{"compound": "CsGdZnTe3", "space_group": "Cmcm", "system": "on the r2SCAN+rVV10 structure", "method": "CAM-B3LYP", "calculated direct gap E_g^dir [eV]": 4.68, "experimental value": "band gap = 2.13 eV (single crystal, single-crystal optical absorption)"}
{"compound": "thio-LISICON GeLi4S4", "method": "HSE06+D3", "calculated direct gap E_g^dir [eV]": 3.60, "experimental value": "band gap = 4.13 eV (orthorhombic)"}
{"compound": "In4(P2S6)3", "space_group": "P21/c", "system": "on the r2SCAN+rVV10 structure", "method": "mBJ", "calculated direct gap E_g^dir [eV]": 2.46}
{"compound": "GeLi2O3", "space_group": "Cmc21", "method": "AM05", "calculated direct gap E_g^dir [eV]": 3.93, "experimental value": "optical gap = 6.0 eV"}
{"compound": "LiInS2", "space_group": "Pna21", "system": "on the r2SCAN structure", "method": "B3LYP", "calculated direct gap E_g^dir [eV]": 3.61, "experimental value": "band gap = 3.57 eV (298 K)"}
{"compound": "Cl2NbS2", "space_group": "C2/m", "system": "on the r2SCAN+rVV10 structure", "method": "G₀W₀@r2SCAN", "calculated direct gap E_g^dir [eV]": 2.83}
{"compound": "rock-salt CsH", "method": "DFT-HSE06", "calculated direct gap E_g^dir [eV]": 3.27, "experimental value": "band gap = 4.4 eV (at zero pressure)"}
{"compound": "Ga2O4Sr", "space_group": "P21/c", "method": "DFT-HSE06", "calculated direct gap E_g^dir [eV]": 4.92}
{"compound": "rock-salt BrLi", "space_group": "Fm-3m", "system": "on the r2SCAN structure", "method": "G₀W₀@PBE", "calculated direct gap E_g^dir [eV]": 7.36, "experimental value": "band gap = 7.6 eV"}
{"compound": "AsNaS2", "space_group": "P21/c", "system": "on the r2SCAN structure", "method": "CAM-B3LYP", "calculated direct gap E_g^dir [eV]": 4.64, "experimental value": "band gap = 2.23 eV"}
{"compound": "MgSe4SnSr", "space_group": "Fdd2", "method": "HSE06, corrected for spin-orbit coupling", "calculated direct gap E_g^dir [eV]": 2.76}
{"compound": "pretulite (O4PSc)", "method": "PBE0", "calculated direct gap E_g^dir [eV]": 7.78}
{"compound": "AgBiCl6Cs2 double perovskite", "method": "B3LYP", "calculated direct gap E_g^dir [eV]": 4.23}
{"compound": "rutile O2Sn", "space_group": "P42/mnm", "method": "r2SCAN0", "calculated direct gap E_g^dir [eV]": 4.37, "experimental value": "band gap = 3.5 eV (n-type electrode)"}
{"compound": "BaS2Sn", "space_group": "P21/c", "method": "BEEF-vdW", "calculated direct gap E_g^dir [eV]": 1.79, "experimental value": "band gap = 2.4 eV (monoclinic)"}
{"compound": "F6GdK3", "space_group": "P21/c", "method": "AM05", "calculated direct gap E_g^dir [eV]": 5.40}
{"compound": "Ba2InTe5Y", "space_group": "Cmc21", "system": "on the r2SCAN+rVV10 structure", "method": "G₀W₀@r2SCAN", "calculated direct gap E_g^dir [eV]": 1.79, "experimental value": "band gap = 1.36 eV (powder, diffuse reflectance)"}
{"compound": "Se4Sn2Sr", "space_group": "Fdd2", "method": "PBE0", "remark": "it relaxed far from the starting structure", "calculated direct gap E_g^dir [eV]": 2.73}
{"compound": "NaCl-type BaS", "system": "on the r2SCAN+rVV10 structure", "method": "DD-RSH-CAM with spin-orbit coupling", "calculated direct gap E_g^dir [eV]": 3.93, "experimental value": "smallest direct gap = 3.94 eV (NaCl type, single crystal, 2 K, direct gap at X point)"}
{"compound": "Bi2Nb2O9Sr", "space_group": "Cmc21", "system": "on the r2SCAN structure", "method": "an optimally tuned hybrid with spin-orbit coupling", "calculated direct gap E_g^dir [eV]": 4.05, "experimental value": "band gap = 3.43 eV (powder, UV-visible absorption edge)"}
{"compound": "β-NaFeO2-type GeN2Zn", "method": "HSEsol", "calculated direct gap E_g^dir [eV]": 3.38, "experimental value": "band gap = 3.2 eV (powder, diffuse reflectance at room temperature)"}
{"compound": "rock-salt EuO", "method": "B3LYP", "calculated direct gap E_g^dir [eV]": 0.78, "experimental value": "band gap = 1.12 eV (between 4f and 5d states)"}
{"compound": "Bi2Hg3S2Cl8", "space_group": "C2/m", "system": "on the r2SCAN+rVV10 structure", "method": "DFT-HSE06", "calculated direct gap E_g^dir [eV]": 4.12, "experimental value": "band gap = 3.26 eV (optical measurement)"}
{"compound": "beta-NaFeO2-type GaLiSe2", "method": "LAK", "calculated direct gap E_g^dir [eV]": 2.88, "experimental value": "band gap = 3.34 eV (single crystal, 298 K)"}